HSE06+D3(BJ) predicts that Cu2As2ClF9 (P1) (close pair) (remark: not the ground state; doubtful) has a calculated widest gap near the Fermi level of 3.952 eV.

HISS predicts that Lu2TaNbO8 (P2) has a calculated widest gap near the Fermi level of 5.954 eV and a calculated gap between filled and empty levels of 5.954 eV.

PBEsol+D3(BJ) predicts that orthorhombic MgSiN2 (Pna21) has a calculated widest gap near the Fermi level of 4.128 eV and a calculated gap between filled and empty levels of 4.128 eV. Experimentally, it has a band gap of 5.6 eV (wurtzite-type superstructure, orthorhombic, powder, X-ray absorption and emission spectroscopy).

DFT-r2SCAN predicts that neutral interstitial fluorine in cobalt pyroarsenate (Co<sub>2</sub>As<sub>2</sub>O<sub>7</sub>) (P1) (periodic cell with 33 atoms) (remark: not the ground state; doubtful) has a calculated widest gap near the Fermi level of 1.099 eV.

r²SCAN0 predicts that ScSb<sub>3</sub>Se<sub>6</sub> (Cm) has a calculated widest gap near the Fermi level of 1.485 eV and a calculated gap between filled and empty levels of 1.485 eV.

DFT-PBEsol gives chlorine at the oxygen position (3-fold site) in BaMnS<sub>2</sub>O<sub>8</sub> (R-3) (1-in-32 replacement) (remark: doubtful: the cell isn't fully relaxed) a calculated widest gap near the Fermi level of 1.308 eV and a calculated gap between filled and empty levels of 0.861 eV.

r²SCAN+rVV10 predicts that P substituting for S in CaAg2SnS4 (I-42m) (1 in 16) has a calculated widest gap near the Fermi level of 1.126 eV and a calculated gap between filled and empty levels of 0.000 eV.

DFT-HSE06 gives zirconium at the cadmium position in wurtzite cadmium sulphide (1-in-18 replacement) (remark: doubtful: the moment doesn't fit the electron count, so bands are partly filled on this k-mesh) a calculated widest gap near the Fermi level of 2.310 eV, a calculated gap between filled and empty levels of 0.000 eV, a net spin moment of the cell of 1.75 μB and a largest spin moment on one atom of 1.051 μB. Measurements on undoped CdS (P63mc) find a band gap of 2.4 eV (295 K).